DFT results

Within PW91, trigonal GaBP2 (space group P3m1) (under biaxial strain of -1% in the (0001) plane) (remark: without LO-TO splitting) is found to have a highest phonon wavenumber at q = 0 (without LO–TO splitting) of 697 cm-1. AlB5N4As2 (space group P3m1) (on the lattice of AlB5N4P2) was studied in r2SCAN, where its calculated bandgap energy equals 0.00 eV. Within PBEsol, cubic SnS2 (space group Fd-3m) is found to have a calculated smallest valence-to-conduction band gap at the same k-point of 1.177 eV. Measurements on SnS2 (P-3m1) find a smallest direct gap of 2.88 eV (optical measurement). Within LDA, orthorhombic PbO (space group Cmce) is found to have a calculated bandgap energy of 1.63 eV. As measured, PbO (litharge (α, tetragonal), P4/nmm) has a band gap of 1.9 eV. Within GW (G₀W₀@PBE), tetragonal Al5P4As (space group I-4) is found to have a calculated bandgap energy of 2.28 eV. trigonal VSe2 (space group P-3m1) (under biaxial strain of +1.5% in the (0001) plane) was studied in PBE+D3(BJ), where its volume equals 19.1 Å3/atom. InGaZnO4 (space group R3m) (+1% uniaxial strain along [11-20]) was studied in PBE+D3(BJ), where its CBM effective mass equals 0.18 m0. Experimentally, unstrained InGaZnO4 (amorphous) has an electron mass of 0.34 m_e. Within PBE+D4, rhombohedral BiSbS3 (space group R3m) is found to have a ΔEf of -0.38 eV/atom.